Simulation summary

trigonal SnSi2Ge3 (#156), iron substitutional on tin, 1-in-4 replacement
functional: r2SCAN
remark: doubtful
energy of substitution: 1.16 eV

NaKCl2 (R-3m), (11-20) surface, 6.4 Å film
functional: revPBE
conduction band minimum below the vacuum level: 1.52 eV

orthorhombic ordered Sc0.5Al0.5N (#33), (010) surface plane, thickness t = 3.4 Å
functional: r²SCAN+rVV10
E_surf: 1.89 J/m2

rhombohedral ordered GeSe0.25S0.75 (#160)
functional: LDA
remark: doubtful: it includes the strain energy of another functional's geometry
ΔHf: -0.31 eV/atom

tetragonal ordered Mg0.25Zn0.75O (#121), neutral magnesium-on-zinc antisite (site 1 of 2), simulation box of 32 atoms
functional: PBEsol
calculated maximum gap around the Fermi energy: 1.396 eV
calculated occupied-unoccupied gap: 1.396 eV
expt.: Mg0.25Zn0.75O (alloy, wurtzite, P63mc): band gap = 3.8 eV (film, 300 K, optical absorption)

orthorhombic TiTaAgAl3 (#38), (010) surface plane, thickness t = 4.0 Å
functional: PBE
⟨dNN⟩: 2.736 Å
film thickness t from the outermost nuclear positions: 2.369 Å
minimum interatomic distance: 2.663 Å

orthorhombic GaAl2P2As (#44)
functional: GFN1-xTB (tight binding)
cell volume per atom: 21.9 Å3/atom

orthorhombic ordered PbZr0.5Ti0.5O3 (#25), fluorine substitutional on oxygen (next to 2 Ti), 1-in-24 replacement
functional: PBEsol
remark: doubtful
total spin moment per cell: 0.469 Bohr magnetons
maximum local spin moment: 0.097 Bohr magnetons